First-principles data

PET-OMAD-S (machine-learned potential) predicts that an antimony-for-selenium substitution (SbSe) (site 3 of 4) in TaZr₂HfSe₈ (P2/m, monoclinic) (substituted fraction x = 1/16) (remark: doubtful: it includes the strain energy of another functional's geometry) has a substitution energy E_sub of 1.74 eV.
PBEsol+SOC predicts that D019 GaFe₃ has a N(E) within ~0.2 eV of E_F of 0.787 states/eV per atom, a max. atomic spin moment m_s of 2.135 μB and a magnitude of the largest atomic orbital magnetic moment of 0.050 μB. Measurements on GaFe3 (Fm-3m) find an ordered moment of 1.7 μB (for Fe).
DFT-r2SCAN predicts that a niobium-for-titanium substitution (NbTi) (site 3 of 3) in WTiCN (P3, trigonal) (substituted fraction x = 1/9) has a substitution energy E_sub of 0.19 eV.
PBEsol+D3(BJ) gives a (10-10) film of CaSn2 (about 12 Å thick, with Ge for the outermost Sn) (remark: doubtful) an E_vac − E_F of 4.29 eV.
SevenNet-0 (machine-learned potential) predicts that Fe5Co4Si3 (Imm2) has a bulk elastic modulus of 208 GPa.
DFT-r2SCAN predicts that Fe3Co3NiPt (C2/m) (remark: doubtful: it includes the strain energy of another functional's geometry) has a ΔH_mix relative to Fe₃Co₃Ni₂ (Fmmm) and Fe₃Co₃Pt₂ (Fmmm) of 21.28 meV atom⁻¹.
DFT-r2SCAN gives a neutral missing oxygen atom (VO) in Rh₂SrO₆ (P-31m, trigonal) (27-atom supercell) a maximum host-atom displacement of 0.253 angstrom.
DFT-r2SCAN gives the (110) CoIr₃Si₂ surface (Pmc2₁, orthorhombic) (film thickness 10.4 Å) (remark: doubtful) an E_vac − E_F of 4.98 eV.
DFT-PBEsol predicts that the (10-10) Pt₃SrSi₂ surface (P6₃/mmc, hexagonal) (film thickness 7.2 Å) has an E_vac − E_F of 4.43 eV.
DFT (LDA) predicts that AlAgS₂O₈ (C2/m, monoclinic) (remark: doubtful) has a reciprocal of the direction-averaged inverse hole effective mass of 3.383 m_0.
DFT-HSE06 gives a silicon-for-germanium substitution (SiGe) in Al₄CoSc₂Ge₂ (I4/mmm, tetragonal) (substituted fraction x = 1/8) a N(E) within ~0.4 eV of E_F of 0.230 states/eV per atom.
vdW-DF-cx gives a tellurium-for-bismuth substitution (TeBi) in Cs₂Sr₂AsBi (P4mm, tetragonal) (substituted fraction x = 1/4) (remark: doubtful: it includes the strain energy of another functional's geometry) a substitution energy E_sub of -0.57 eV.